Task: estimate the DFT (PBEsol) result for ZnCd2Mg3Te6 (space group P3m1, no. 156).
Answer: minimum optical phonon frequency ω_min at the Γ point (imaginary modes negative) 18.30 cm^-1

Task: estimate the r2SCAN meta-GGA result for Co2Si (space group Fm-3m, no. 225).
Answer: enthalpy of formation -0.06 eV per atom
When Co2Si (Pnma) is measured, the formation enthalpy is -123 kJ/mol (give or take 0.021, at 298 K, by Knudsen effusion mass spectrometry).